Computed values

Compound & Symmetry & Case & Method & Remark & Result & experiment \\
\hline
roaldite (Fe₄N) & - & nonmagnetic calculation & rSCAN & - & density of states within about 0.4 eV of the Fermi energy 2.101 states/eV per atom & - \\
WMo2N3 & P-3m1 & - & r²SCAN & - & density of states within about 0.4 eV of the Fermi energy 0.435 states/eV per atom & - \\
Al₇In₂Ni₆ & R3 & [1-100] axis strained uniaxially by +2.4% & r²SCAN & - & density of states within about 0.4 eV of the Fermi energy 0.284 states/eV per atom & - \\
Co8SiGe3 & P-6m2 & at 2.5 GPa & LAK & - & density of states within about 0.4 eV of the Fermi energy 0.857 states/eV per atom & - \\
Ba₂Cu₃LuO₆ & P4/mmm & [001] axis strained uniaxially by +2.4% & LDA & doubtful & density of states within about 0.4 eV of the Fermi energy 0.227 states/eV per atom & - \\
TiZr2Al & R-3m & +0.8% uniaxial strain along [11-20] & PBE & - & density of states within about 0.4 eV of the Fermi energy 1.005 states/eV per atom; largest on-site spin moment 1.217 μB; energy relative to the unstrained structure 0.241 meV/atom; uniaxial stress σ (positive in tension) 0.559 GPa & - \\
paramelaconite (Cu₄O₃) & - & (001) plane strained biaxially by -3% & WC & - & density of states within about 0.4 eV of the Fermi energy 0.503 states/eV per atom; largest on-site spin moment 0.003 μB & unstrained Cu4O3 (I41/amd): ordered moment 0.46 μB (single crystal, for Cu, single-crystal neutron diffraction) \\
AuNi₅Zn₆ & Pmmm & [100] axis strained uniaxially by +0.5% & r²SCAN & - & density of states within about 0.4 eV of the Fermi energy 0.318 states/eV per atom & - \\
Sr2Cu3O4I2 & I4/mmm & - & PBE & doubtful & density of states within about 0.4 eV of the Fermi energy 0.315 states/eV per atom; largest on-site spin moment 0.001 μB & - \\
BNi₃ & Pnma & - & PBEsol & - & density of states within about 0.4 eV of the Fermi energy 0.896 states/eV per atom & - \\
Lu2Pt8GaSb & R3m & at 5 GPa & PBEsol & doubtful: the average over energy may be far from the value at the Fermi level itself, and can even change the other way & density of states within about 0.4 eV of the Fermi energy 0.432 states/eV per atom & - \\
Co3NiSi8 & I4/mmm & +1.5% uniaxial strain along [110] & r²SCAN & - & density of states within about 0.4 eV of the Fermi energy 0.261 states/eV per atom & - \\
ordered YRuGe₀.₅Si₀.₅ & Pmn2₁ & [100] axis strained uniaxially by +1.5% & PBE & - & density of states within about 0.4 eV of the Fermi energy 0.657 states/eV per atom; energy relative to the unstrained structure 1.064 meV/atom; uniaxial stress σ (positive in tension) 1.400 GPa & - \\
Ag₂Al₈PtRu & C2 & - & PBEsol & - & density of states within about 0.4 eV of the Fermi energy 0.456 states/eV per atom & - \\
PdAu4Cu3Sn4 & C2/m & -0.8% uniaxial strain along [010] & LDA & - & density of states within about 0.4 eV of the Fermi energy 0.314 states/eV per atom; energy relative to the unstrained structure 0.509 meV/atom; uniaxial stress σ (positive in tension) -1.089 GPa & - \\
As₅PV₆ & P-62m & under 6 GPa & PBE & - & density of states within about 0.4 eV of the Fermi energy 0.638 states/eV per atom & - \\
MgO₆Sn₃Zn₂ & P4mm & - & r²SCAN+rVV10 & - & density of states within about 0.4 eV of the Fermi energy 0.125 states/eV per atom & - \\
Al₂B₃N₆Sc & P-6m2 & - & LDA & - & density of states within about 0.4 eV of the Fermi energy 0.135 states/eV per atom & - \\
N₆Nb₂Ta₃V & P3 & (0001) plane strained biaxially by -1.2% & PBE & - & density of states within about 0.4 eV of the Fermi energy 0.159 states/eV per atom; energy relative to the unstrained structure 6.587 meV/atom; mean in-plane stress σ_∥ (positive = tensile) -7.951 GPa & - \\
ordered W₀.₆Mo₀.₄Si₂ & Fmmm & [100]–[001] shear strain: +2.4% & PBEsol & - & density of states within about 0.4 eV of the Fermi energy 0.128 states/eV per atom; energy relative to the unstrained structure 3.547 meV/atom; shear component of the stress tensor 3.616 GPa & - \\
Ti6NbN7 & R-3m & - & r²SCAN & - & density of states within about 0.4 eV of the Fermi energy 0.415 states/eV per atom & - \\
Cl₂Co₂Se₅Sr₃ & I4/mmm & - & revTPSS & - & density of states within about 0.4 eV of the Fermi energy 0.547 states/eV per atom & - \\
MoP & P6₃/mmc & initial space group P63mc & TPSS & - & density of states within about 0.4 eV of the Fermi energy 0.420 states/eV per atom & - \\
beta′-AuZn & - & - & PBEsol & - & density of states within about 0.4 eV of the Fermi energy 0.232 states/eV per atom & - \\